First-principles data

RuCoSnAl (space group P4mm) by revPBE -> net moment 0.10 μB per atom
cubic Cs₃BiCl₆ (cesium hexachlorobismuthate(III)) (space group Fm-3m) by MACE-MPA-0 (machine-learned potential) -> volume 42.9 Å³ per atom [experimental value: Cs3BiCl6 (C2/c): volume 36.04 Å³/atom (diffraction)]
tetragonal LuLaSn₆ (space group P4/mmm) by SevenNet-0 (machine-learned potential) -> lowest optical phonon at the zone centre (negative if imaginary) 12.39 cm⁻¹
Cu2ZnSiO4 (space group P-3m1) by rigid-ion Morse (force field) -> volume 10.8 Å³ per atom
rhombohedral Sc₂InAlN₄ (space group R-3m), R-3m order with 40% unlike pairs by GGA-PBEsol -> lattice constant a 3.145 Å, lattice constant c 30.36 Å, density 5.512 g/cm³, mean distance to the nearest neighbour 2.190 Å
rhombohedral InLiH₂F₂ (space group R3m) by HSE06@PBE -> calculated smallest direct gap 4.104 eV
rhombohedral NbMoAl₁₀ (space group R-3), -3% uniaxial strain along [0001] by DFT-LDA -> density of states within about 0.4 eV of the Fermi level 0.205 states/eV per atom
Ba3HfTi2O9 (space group P4mm) by GGA-PBE -> calculated band gap 1.74 eV
rhombohedral PbSnCSe (space group R3m) by rev-vdW-DF2 -> volume 25.9 Å³ per atom
monoclinic Zn₄TeSeS₂ (space group Cm) by MS2 -> mean electron mass 0.16 electron masses
orthorhombic V₂NbMoO₈ (space group Cmmm), +0.8% uniaxial strain along [001] by GGA-PBEsol -> volume 10.5 Å³ per atom
Cd3BeSe4 (space group Cmmm) by GGA-PBEsol -> energy of formation -0.39 eV per atom